DFT results

HSEsol predicts that CoNb2O6 (cobalt niobate) (Pbcn, no. 60) has a spin moment at the Co site of 2.60 Bohr magnetons. r²SCAN+U predicts that Co3Al2Si3O12 (Ia-3d, no. 230) has a spin moment at the Co site of 2.68 Bohr magnetons. AM05 predicts that Sr2Co2O5 (Ima2, no. 46) has a spin moment at the Co site of 1.95 Bohr magnetons and a spin moment at the O site of 0.17 Bohr magnetons. Measurements on it find an ordered moment of 3.12 μB (for Co, give or take 0.13, the larger of two, on the octahedral site, at 10 K, by neutron diffraction, on a powder). PBE+D3 gives YCo3B2 (P6/mmm, no. 191) a spin moment at the Co site of 0.00 Bohr magnetons. DFT (r2SCAN) gives CdI2-type cobalt iodide a spin moment at the Co site of 2.52 Bohr magnetons. rev-vdW-DF2 gives full-Heusler Co2MnSn a spin moment at the Co site of 0.99 Bohr magnetons and a spin moment at the Mn site of 3.12 Bohr magnetons. Experiment gives it an ordered moment of 0.75 μB (L2_1, for Co) and an ordered moment of 3.6 μB (L2_1, for Mn). rev-vdW-DF2 predicts that C15 TaCo2 (Fd-3m, no. 227) has a spin moment at the Co site of 0.32 Bohr magnetons. r²SCAN0 predicts that Co2Al5 (P63/mmc, no. 194) has a spin moment at the Co site of 0.54 Bohr magnetons. DFT (r2SCAN) gives CdCl2-type CoCl2 (R-3m) a spin moment at the Co site of 2.61 Bohr magnetons. Measurements on it find an ordered moment of 3.1 μB (rhombohedral, for Co, neutron diffraction). rVV10 gives CoBr2 (cobalt bromide) (P-3m1, no. 164) a spin moment at the Co site of 2.42 Bohr magnetons. As measured, it has an ordered moment of 2.86 μB (for Co, 4.2 K). AM05 gives L21 Co2TiSn a spin moment at the Co site of 1.00 Bohr magnetons and a spin moment at the Ti site of 0.01 Bohr magnetons. When Co2TiSn (Fm-3m) is measured, the ordered moment is 1.03 μB (for Co, Moment per Co). AM05 gives CoB (cobalt monoboride) (Pnma, no. 62) a spin moment at the Co site of 0.00 Bohr magnetons.